With MACE-MPA-0 (machine-learned potential), we obtain for hexagonal Au$_{3}$PtTh$_{2}$ (space group P$\bar{6}$m2, no. 187) a lowest q = 0 optical phonon frequency ν$_{opt}$ (minus sign if imaginary) of 37.81 cm-1.

Calculations on LaAlSi (space group I41md) with DFT-PBE yield a lowest q = 0 optical phonon frequency ν$_{opt}$ (minus sign if imaginary) of 106.7 cm-1.

Calculations on rhombohedral Pt$_{3}$FeSi$_{4}$ (space group R3, no. 146) with SevenNet-l3i5 (machine-learned potential) yield a lowest q = 0 optical phonon frequency ν$_{opt}$ (minus sign if imaginary) of 71.28 cm-1.

Calculations on tetragonal SnZn$_{3}$Te$_{4}$ (space group P4/mmm, no. 123) with PET-OMAD-S (machine-learned potential) yield a lowest q = 0 optical phonon frequency ν$_{opt}$ (minus sign if imaginary) of -34.02 cm-1.

Calculations on a free-standing 2D crystal of germanium monoselenide (under an in-plane biaxial strain of +1%) with DFT (LDA) yield a lowest q = 0 optical phonon frequency ν$_{opt}$ (minus sign if imaginary) of 76.32 cm-1.

Calculations on HfSSe (space group P3m1) (+0.5% biaxial strain in the (0001) plane) with vdW-DF yield a lowest q = 0 optical phonon frequency ν$_{opt}$ (minus sign if imaginary) of 92.31 cm-1.

Calculations on tetragonal dilithium peroxide (space group P4$_{2}$/mmc, no. 131) (at the lattice parameters of AgO) with DFT-PBEsol yield a lowest q = 0 optical phonon frequency ν$_{opt}$ (minus sign if imaginary) of -136.7 cm-1.

Calculations on Cd3Se2Te (space group P3m1) (+1% biaxial strain in the (0001) plane) with DFT-PBEsol yield a lowest q = 0 optical phonon frequency ν$_{opt}$ (minus sign if imaginary) of 27.05 cm-1.

Calculations on rhombohedral InAlAsBi (space group R3m, no. 160) (at the lattice parameters of InAlAsSb) with SevenNet-l3i5 (machine-learned potential) yield a lowest q = 0 optical phonon frequency ν$_{opt}$ (minus sign if imaginary) of 20.57 cm-1.

As measured, SiC (P63mc) has an electronic permittivity of 6.84 (along c, long-wavelength limit of Cauchy fit to measured indices) and a refractive index of 2.6686 (2H, at 500 nm). As measured, SiC (phase not stated) has a size of the birefringence of 0.043 (visible). With revPBE, we obtain for 2H-carborundum (space group P6$_{3}$mc, no. 186) a lowest q = 0 optical phonon frequency ν$_{opt}$ (minus sign if imaginary) of 256.6 cm-1, a mean high-frequency relative permittivity of 7.099, a polarization-averaged long-wavelength refractive index of 2.664 and an extraordinary minus ordinary refractive index of 0.070.

With DFT-PBEsol, we obtain for a sheet of WNbS2Te2 a lowest q = 0 optical phonon frequency ν$_{opt}$ (minus sign if imaginary) of 85.11 cm-1.

With DFT-PBE, we obtain for rock-salt lead(II) telluride (+1.5% axial strain in the [001] direction) a lowest q = 0 optical phonon frequency ν$_{opt}$ (minus sign if imaginary) of -25.48 cm-1.